DFT results

TaSiC₂ in #156
functional: DFT (PBEsol)
ρ_calc: 7.998 g cm⁻³
average nearest-neighbour interatomic distance: 1.963 Å
a: 3.197 Å
c-axis lattice parameter: 10.93 Å
⟨d_NN⟩ (Ta site, 4-fold coordination): 2.061 Å

GaPNSb in P3m1
functional: SevenNet-0 (machine-learned potential)
remark: doubtful: it relaxed to a cell whose proportions differ from the given one's by over 8%
E_form: -0.01 eV/atom

Ba₂BiSbO₆ in #225
functional: GLLB-SC
effective mass of electrons: 0.36 m0

Si₂GeO₆ in #21, -2% (001) biaxial strain
functional: HSE06@PBE
calculated E_g: 6.64 eV

γ-TiH in #131, +1.2% (001) biaxial strain
functional: DFT (PBEsol)
electronic DOS in a window of about ±0.2 eV centered on the Fermi energy: 0.578 states/eV per atom
⟨v_F⟩: 2.477 10⁵ m/s
strain energy: 1.584 meV/atom
mean in-plane stress (negative in compression): 2.246 GPa

SnSi₅C₆ in #8, +2.4% (001) biaxial strain
functional: HSE06@PBE
calculated E_g: 1.89 eV

Y₃Si₆N₁₁ in #100, -1% (001) biaxial strain
functional: MACE-MPA-0 (machine-learned potential)
V/N: 11.9 Å3/atom

B1 InN, under 3 GPa
functional: SevenNet-0 (machine-learned potential)
V/N: 12.8 Å3/atom
lab value: InN (P63mc) at ambient pressure: volume = 15.39 Å³/atom (diffraction)

Ga₄PAs₃ in #121
functional: PBE0
calculated lowest direct band-gap energy E_dir: 1.822 eV
lab value: Ga4PAs3 (alloy, F-43m): band gap = 1.72 eV (film, photoluminescence)

WSe2, sheet, +0.5% biaxial strain in its plane
functional: r2SCAN meta-GGA
electron affinity: 3.78 eV

Y2ScInN4 in P2/m, -0.5% biaxial strain in the (010) plane
functional: DFT (PBEsol)
strain energy: 0.834 meV/atom
mean in-plane stress (negative in compression): -1.899 GPa

Zn2InSc3O8 in R-3m
functional: MACE-MPA-0 (machine-learned potential)
bulk modulus B: 149 GPa

Ga₃InO₆ in #146
functional: HSE06@PBE
calculated E_g: 3.77 eV
lab value: (In0.25Ga0.75)2O3 (alloy): band gap = 4.55 eV (PLD film)

La2AgAl in P4/mmm, at 6 GPa
functional: DFT (PBE)
⟨v_F⟩: 3.533 10⁵ m/s

SnSb2Se2Te2, sheet, +1.6% uniaxial strain along a shortest lattice vector
functional: r2SCAN meta-GGA
remark: doubtful
ionization energy: 4.67 eV

BN in #187
functional: PBE+D2
V/N: 8.3 Å3/atom
lab value: BN (F-43m): volume = 5.91 Å³/atom (diffraction)